Formula & Symmetry & Case & Method & Remark & Result & measured \\
\hline
CaSO4 & F-43m & (110) surface, 12.0 Å film & HSE06@PBE & - & computed direct gap E$_{g}$,dir 6.552 eV & - \\
SnPbTl$_{2}$Te$_{4}$ & C2/m & - & PET-OMAD-S (machine-learned potential) & - & bulk modulus B$_{0}$ 37 GPa & - \\
scheelite-type ZrGeO$_{4}$ & - & (001) surface, d$_{slab}$ = 7.9 Å & DFT (PBEsol) & - & surface energy per unit area 1.09 J/m2 & - \\
CdMg3ZnTe5 & Pm & - & PET-OMat-S (machine-learned potential) & - & mean atomic volume 33.9 A^3/atom & - \\
marcasite-type OsP$_{2}$ & - & (010) surface, d$_{slab}$ = 8.8 Å & HSE06 hybrid DFT & - & IP 5.68 eV & - \\
SnSiO4 & C2221 & P substituting for O (site 1 of 2), 1 in 16 & DFT (PBEsol) & - & total magnetization of the cell 1 Bohr magnetons; maximum local spin moment 0.377 Bohr magnetons & - \\
cubic BAs & - & - & DFT (PBE) & - & mean electronic dielectric constant ε$_{∞}$ 9.868; directionally averaged long-wavelength refractive index 3.141; birefringence Δn (n$_{e}$ − n$_{o}$) 0.000 & refractive index 3.29 (at 657 nm, Fabry-Perot interference) \\
spinel Sn$_{3}$N$_{4}$ & Fd$\bar{3}$m & neutral Sn vacancy (6-fold site), periodic cell with 28 atoms & DFT (PBE) & - & total magnetization of the cell 4.042 Bohr magnetons; maximum local spin moment 0.758 Bohr magnetons & - \\
ordered Si$_{0.5}$Ge$_{0.5}$ & P$\bar{6}$m2 & substitutional Bi impurity at the Ge site, biaxial ε$_{∥}$ = +0.8% on (0001), doping level 1/18 & DFT-LDA & doubtful: it includes the strain energy of another functional's geometry & substitution energy E$_{sub}$ 1.23 eV & - \\
ordered HfSe$_{1.5}$S$_{0.5}$ & P$\bar{3}$m1 & - & SevenNet-l3i5+D3(BJ) (machine-learned potential) & - & VRH shear modulus G 22.30 GPa; Young's modulus E in the Hill approximation 55.86 GPa; second-order elastic constant C$_{11}$ 106.2 GPa; second-order elastic constant C$_{12}$ 30.06 GPa; second-order elastic constant C$_{13}$ 13.55 GPa; second-order elastic constant C$_{33}$ 45.75 GPa & - \\
SbTaSe$_{4}$ & Cm & 2D sheet, 2-layer stack & DFT-LDA & - & electron work function 5.64 eV & - \\
W$_{2}$MoTiGe$_{8}$ & Pm & - & PET-MAD-S 1.6 (machine-learned potential) & - & mean atomic volume 15.8 A^3/atom & - \\
Zr$_{2}$HgCdP$_{3}$Cl$_{3}$ & Cm & - & PBE+D3(BJ) & - & m$_{e}$* 0.44 m₀ & - \\
Pb$_{4}$S$_{3}$O & - & 2D sheet & DFT (PBEsol) & - & harmonic average of the effective mass of holes over crystal directions 0.340 m₀ & - \\
SiGeC2 & P4/mmm & - & r2SCAN+rVV10 & - & mean atomic volume 9.3 A^3/atom & - \\
HfZrO4 & Pc & - & DFT (PBEsol) & - & formation enthalpy -3.61 eV atom⁻¹ & - \\